Computed values

According to SG4, Al₃B₃As₄Sb₂ [P3m1, no. 156] (+1.5% (0001) biaxial strain, out-of-plane dimension fixed) (remark: without LO-TO splitting) has a top zone-centre optical mode of 602 cm⁻¹.
As measured, Bi2WO6 (orthorhombic Aurivillius, Pca21) at ambient pressure has a highest zone-centre phonon of 816 cm⁻¹ (powder, 300 K, Raman). At the PBEsol level, Bi2WO6 [Aea2] (at 6 GPa) (remark: without LO-TO splitting) shows a top zone-centre optical mode of 1014 cm⁻¹.
At the PBEsol level, RbYSeTe [R3m, no. 160] (remark: without LO-TO splitting) shows a top zone-centre optical mode of 193 cm⁻¹.
At the MACE-MPA-0 (machine-learned potential) level, Gadox (gadolinium oxysulfide) (remark: without LO-TO splitting) shows a top zone-centre optical mode of 411 cm⁻¹.
According to MACE-MPA-0 (machine-learned potential), Ba2CaAl [P4/mmm] (remark: without LO-TO splitting) has a top zone-centre optical mode of 159 cm⁻¹.
According to PBEsol, YCuTe₂ [P2/m, no. 10] (remark: without LO-TO splitting) has a top zone-centre optical mode of 186 cm⁻¹.
According to r²SCAN, PbGe₃ [R3m, no. 160] (remark: without LO-TO splitting) has a top zone-centre optical mode of 260 cm⁻¹.
At the rVV10 level, HfSnS₃Te [P3m1, no. 156] (cell parameters taken from TiSnS₃Te) (remark: without LO-TO splitting) shows a top zone-centre optical mode of 330 cm⁻¹.
At the r²SCAN level, ordered Ba₁.₅Sr₀.₅N₂Br [P1, no. 1] (cell parameters taken from Ba₃SrN₄I₂) (remark: without LO-TO splitting) shows a top zone-centre optical mode of 1258 cm⁻¹.
According to MACE-MPA-0 (machine-learned potential), CaVZnF₆ [P312, no. 149] (+3.6% (0001) biaxial strain, out-of-plane dimension fixed) (remark: without LO-TO splitting) has a top zone-centre optical mode of 383 cm⁻¹.
In the lab, unstrained Sb (rhombohedral beta-phase (grey arsenic type), R-3m) shows a highest zone-centre phonon of 149.2 cm⁻¹ (Raman spectroscopy). According to r²SCAN, rhombohedral antimony (+1.12% shear deformation between [11̄00] and [0001]) (remark: without LO-TO splitting) has a top zone-centre optical mode of 158 cm⁻¹.
According to r²SCAN, Mg₂Ta₂O₇ [Fd3̄m, no. 227] (remark: without LO-TO splitting) has a top zone-centre optical mode of 958 cm⁻¹.